DFT results

ordered WSe0.5Te1.5 in No. 12 by MACE-MPA-0 (machine-learned potential) (remark: doubtful: it includes the strain energy of another functional's geometry) → E_f -0.21 eV per atom
Ga2SbBi in P4mm by PBE+D3(BJ) → E_f 0.02 eV per atom
Hf5CN4 in No. 166 by r2SCAN (remark: doubtful: it includes the strain energy of another functional's geometry) → E_f -1.85 eV per atom
TiTa2N3 in No. 139 by PET-MAD-S 1.6 (machine-learned potential) → E_f -1.36 eV per atom
zinc-blende cadmium(II) telluride by PBE → E_f -0.46 eV per atom; vs lab value: formation enthalpy -101 kJ/mol (at 298 K, by metal solution calorimetry)
SnSi2C3 in P3m1 by LDA (remark: doubtful: it includes the strain energy of another functional's geometry) → E_f 0.63 eV per atom
Mg2CdZnO4 in No. 123 by r2SCAN → E_f -2.09 eV per atom
CrMoN2 in No. 164 by optB88-vdW (remark: doubtful: it includes the strain energy of another functional's geometry) → E_f -0.85 eV per atom